Simulation summary

Q: What does r2SCAN+rVV10 give for orthorhombic AlB3N4 in Pmm2?
A: The calculated electronic band gap is 3.03 eV.

Task: estimate the PBE result for trigonal Nb2TaCN2 in P3m1 ((0001) in-plane biaxial strain of +0.5%).
Answer: calculated electronic band gap 0.00 eV

Task: estimate the rev-vdW-DF2 result for BiVAs2Cl2 in P-6m2.
Answer: calculated electronic band gap 0.00 eV

Task: estimate the PBEsol result for gamma-Nb4N3 in I4/mmm (+3% biaxial strain in the (001) plane).
Answer: calculated electronic band gap 0.00 eV
Experimentally, unstrained Nb4N3 (tetragonal, I4/mmm) has a band gap of 0 eV (a metal, no gap).

Task: estimate the HSE06@PBE result for hexagonal ordered InGa0.5Al0.5O3 in P-6m2 ((0001) in-plane biaxial strain of -0.75%).
Answer: calculated electronic band gap 3.57 eV

Task: estimate the PBE result for monoclinic ordered PdNiGe0.5Si1.5 in Pm (ε_[001] = -0.75%, uniaxial).
Answer: calculated electronic band gap 0.00 eV

Task: estimate the LAK result for orthorhombic ordered In0.75Ga0.25P in Pmmm.
Answer: calculated electronic band gap 0.00 eV
Experimentally, In0.75Ga0.25P (P63mc) has a band gap of 1.6 eV (nanostructure, 10 K, photoluminescence assigned to band-to-band emission).

Q: What does PBE give for trigonal ZrSiC2 in P3m1?
A: The calculated electronic band gap is 0.62 eV.

Q: What does HSE06 give for tetragonal In2BAlN4 in I-4 ((001) in-plane biaxial strain of -2%)?
A: The calculated electronic band gap is 2.70 eV.

Task: estimate the LDA (VWN) result for Sr2ZrTiO6 in P4/mmm.
Answer: calculated electronic band gap 1.71 eV

Task: estimate the revPBE result for pre-perovskite TiPbO3 in I4/m.
Answer: calculated electronic band gap 2.30 eV

Q: What does HSE06@PBE give for rhombohedral ordered CsTlI1.5Cl1.5 in R3m ((0001) in-plane biaxial strain of -1%)?
A: The calculated electronic band gap is 0.99 eV.

Task: estimate the LDA result for monoclinic ReSnS4 in P2/m (at the lattice parameters of SnReSe4).
Answer: calculated electronic band gap 0.00 eV

Task: estimate the PBEsol result for cubic LiCs2SbI6 in Fm-3m.
Answer: calculated electronic band gap 1.66 eV

Q: What does HSE06@PBE give for an isolated sheet of BiSnSbS4?
A: The calculated electronic band gap is 1.01 eV.

Task: estimate the PBE result for CsBa2AsCl2 in P-6m2 (+1.5% uniaxial strain along [11-20]).
Answer: calculated electronic band gap 1.01 eV

Q: What does PBE give for tetragonal NbSrO3 in P4/mbm (at the lattice parameters of SrRuO3)?
A: The calculated electronic band gap is 0.00 eV.

Q: What does PBEsol give for tetragonal ordered Sc0.25Ga0.25Al0.5N in P4mm?
A: The calculated electronic band gap is 0.71 eV.

Task: estimate the PBEsol result for tetragonal NiInSb2 in P-4m2.
Answer: calculated electronic band gap 0.00 eV

Task: estimate the PBEsol result for rhombohedral ordered CdS0.5Se0.5 in R-3m ((0001) in-plane biaxial strain of -1.6%).
Answer: calculated electronic band gap 0.00 eV

Task: estimate the HSEsol result for trigonal ordered Mg0.5Cd0.5O in P3m1.
Answer: calculated electronic band gap 2.15 eV

Q: What does HSE06 give for beta-GaS in P6_3/mmc?
A: The calculated electronic band gap is 2.27 eV.
When it is measured, the band gap is 2.4 eV (approximate).

Q: What does HSE06 give for monoclinic ZrSSe in P2/m?
A: The calculated electronic band gap is 1.14 eV.
Experimentally, ZrSSe (P-3m1) has a band gap of 1.46 eV (single crystal, n-type, approximate).

Task: estimate the HSE06@PBE result for orthorhombic Ta2O5 in Cmmm ((001) in-plane biaxial strain of -3.6%).
Answer: calculated electronic band gap 4.00 eV
In the lab, unstrained Ta2O5 (phase not stated) shows a band gap of 4.0 eV (approximate).

Q: What does PBEsol0 give for monoclinic ordered Sn0.5Ge0.5Se in Pm (sheared by +2.4% between the [001] and [010] axes) (remark: doubtful: the step to a band edge, which was taken from another method's bands, may not hold here)?
A: The calculated electronic band gap is 0.87 eV.

Task: estimate the HSE06@PBE result for tetragonal Zr2HfGeO8 in I-4 ((001) in-plane biaxial strain of -0.5%).
Answer: calculated electronic band gap 6.28 eV

Q: What does WC give for tetragonal CaSrPBr in P4/mmm?
A: The calculated electronic band gap is 0.00 eV.

Q: What does HSEsol give for In3As2Sb in I-4m2?
A: The calculated electronic band gap is 0.00 eV.

Q: What does HSE06 give for wurtzite BeSe in P6_3mc?
A: The calculated electronic band gap is 4.10 eV.
Experiment gives BeSe (F-43m) a band gap of 4.0 eV.

Task: estimate the HSE06@PBE result for BaPbZr2O6 in P4/mmm (-0.8% uniaxial strain along [001]).
Answer: calculated electronic band gap 4.80 eV

Q: What does HSE06+D3(BJ) give for Ba8As4OH2 in I4/mmm?
A: The calculated electronic band gap is 1.20 eV.

Q: What does revPBE give for rhombohedral SnAl2SrO6 in R32?
A: The calculated electronic band gap is 0.72 eV.